Simulation summary

Al2 Si2 Y1 (P-3m1, No. 164)
functional: DFT (r2SCAN)
atomic volume: 20.0 Å3/atom
measured: volume 20.06 Å³/atom (diffraction)

cubic gallium arsenide, -1.2% (001) biaxial strain
functional: Tersoff (force field)
atomic volume: 22.2 Å3/atom
measured: unstrained GaAs (F-43m): volume 22.59 Å³/atom (diffraction)

O3-NaRhO2
functional: GW (G₀W₀@PBE)
computed electronic band gap: 2.50 eV
measured: band gap 1.8 eV (298 K, UV-vis diffuse reflectance)

TaNbC2 (P-4m2)
functional: PET-OMAD-S (machine-learned potential)
G_Hill: 63.81 GPa
Young's modulus (Voigt–Reuss–Hill average): 174.6 GPa
single-crystal elastic constant C11: 317.8 GPa
single-crystal elastic constant C12: 156.8 GPa
single-crystal elastic constant C13: 187.7 GPa
single-crystal elastic constant C33: 280.1 GPa

antifluorite magnesium silicide
functional: DFT (r2SCAN)
atomic volume: 21.1 Å3/atom
measured: volume 21.22 Å³/atom (diffraction)

titanium orthosilicate (TiSiO4) (I-4m2, No. 119)
functional: DFT (PBEsol)
atomic volume: 10.1 Å3/atom

yttrium monosulfide (YS) (Fm-3m, No. 225), in the YSe lattice
functional: DFT (PBEsol)
average nearest-neighbour interatomic distance: 2.845 Å
average S-site bond length (6 nearest neighbors): 2.845 Å

C4 Hf1 Ta3 (P4/mmm, No. 123)
functional: LDA+SOC
DOS within ~0.2 eV of E_F: 0.314 states/eV per atom

tantalum diarsenide (TaAs2) (I4/mmm, No. 139)
functional: MACE-MPA-0 (machine-learned potential)
atomic volume: 17.0 Å3/atom

B8 Mg1 Ti3 (P6/mmm, No. 191)
functional: DFT (LDA)
remark: doubtful: it includes the strain energy of another functional's geometry
ΔH_f: -0.84 eV atom⁻¹

Cd3 V1 (I4/mmm, No. 139)
functional: DFT (PBEsol)
ΔH_f: 0.30 eV atom⁻¹

Ni1 P4 Si3 (I-42m, No. 121), +1% (001) biaxial strain
functional: DFT (r2SCAN)
cell length a: 5.215 Å
unit-cell parameter c: 10.27 Å
ρ: 3.174 g/cm^3
average nearest-neighbour interatomic distance: 2.202 Å
minimum first-shell distance around Ni: 2.157 Å
longest center-to-vertex distance in the Ni coordination polyhedron: 2.157 Å
measured: unstrained Ni1 P4 Si3 (I-42m): a = 5.16, c = 10.35 Å

A7 antimony, under 1 GPa
functional: DFT (LDA)
atomic volume: 29.2 Å3/atom
measured: Sb (R-3m) at ambient pressure: volume 30.21 Å³/atom (299 K, diffraction)

Cu3AgI4 (P-43m)
functional: DFT (PBE)
B_0: 35 GPa

C7 Ge1 (P-43m, No. 215)
functional: PET-OMAD-S (machine-learned potential)
B_0: 323 GPa

B2 cobalt aluminide, -0.8% (001) biaxial strain
functional: PET-OMat-S (machine-learned potential)
atomic volume: 11.5 Å3/atom

RbO3I (R3m)
functional: rSCAN
computed minimum direct band gap: 3.201 eV
measured: band gap 4.0 eV (powder)

Si4 Ti1 Zr1 (F222, No. 22)
functional: DFT (PBE)
DOS within ~0.2 eV of E_F: 0.356 states/eV per atom

CSi3 (R3m)
functional: DFT (LDA)
atomic volume: 14.1 Å3/atom

cubic lithium sulfide
functional: GW (G₀W₀@PBE)
computed minimum direct band gap: 6.158 eV

β′-MgAg, +3% (001) biaxial strain
functional: DFT (r2SCAN)
remark: doubtful: the k-mesh, or the interpolation on it, may be too coarse
atomic volume: 18.5 Å3/atom
measured: unstrained MgAg (Pm-3m): volume 16.85 Å³/atom (diffraction)

Br3 I1 Na4 (Pm-3m, No. 221)
functional: DFT (LDA)
direction-averaged hole mass m_h (harmonic mean): 0.782 m_e
G_Hill: 13.14 GPa
Young's modulus (Voigt–Reuss–Hill average): 33.57 GPa
highest Γ-point phonon frequency of the simulation cell: 207.2 cm^-1
ΔE_mix vs. Fm-3m NaI and Fm-3m NaBr: 19.64 meV/atom
Poisson's ratio from the Hill-averaged bulk and shear moduli: 0.277

HfSiO4 (I41/amd), at 12 GPa
functional: DFT (PBEsol)
atomic volume: 10.3 Å3/atom
measured: HfSiO4 (I41/amd) at ambient pressure: volume 10.73 Å³/atom (diffraction)

Br4 Cs3 Rb1 (Pm-3m, No. 221)
functional: PET-OMAD-S (machine-learned potential)
B_0: 12 GPa

LaScO3 (P-6m2), at 3 GPa
functional: B3LYP
computed electronic band gap: 3.30 eV
measured: LaScO3 (Pnma) at ambient pressure: band gap 6.0 eV (onset of optical conductivity)

Al3 In1 P4 (R3m, No. 160)
functional: PET-OMAD-S (machine-learned potential)
atomic volume: 21.6 Å3/atom

B2 RuZr (Pm-3m)
functional: DFT (PBEsol)
DOS within ~0.2 eV of E_F: 0.307 states/eV per atom
mean magnitude of the group velocity on the Fermi surface: 6.948 10⁵ m/s
ħω_p (directional average): 4.960 eV
mean ρ_0 × λ over crystal directions: 15.73 10⁻¹⁶ Ω m²

TiNbMoC2 (R3m)
functional: PET-OMat-S (machine-learned potential)
remark: without LO-TO splitting
highest phonon wavenumber at q = 0 (without LO–TO splitting): 625 cm^-1

germanium carbide (GeC) (R-3m, No. 166)
functional: DFT (PBEsol)
Debye temperature (elastic): 686.7 K

Co2ZrSi2 (Fmmm)
functional: DFT (PBEsol)
DOS within ~0.4 eV of E_F: 0.576 states/eV per atom
G_Hill: 118.1 GPa
Young's modulus (Voigt–Reuss–Hill average): 296.1 GPa
highest Γ-point phonon frequency of the simulation cell: 514.0 cm^-1
Poisson's ratio from the Hill-averaged bulk and shear moduli: 0.253
longitudinal wave speed c_L in a polycrystal: 7.307 km/s

rocksalt scandium nitride, -2.4% (001) biaxial strain
functional: DFT (r2SCAN)
energy difference ΔE with respect to the unstrained lattice: 21.06 meV/atom
mean in-plane stress (negative in compression): -13.10 GPa

vacancy-ordered double perovskite cesium hexachlorostannate, under 6 GPa
functional: DFT (PBEsol)
atomic volume: 24.3 Å3/atom
measured: Cs2SnCl6 (Fm-3m) at ambient pressure: volume 30.77 Å³/atom (diffraction)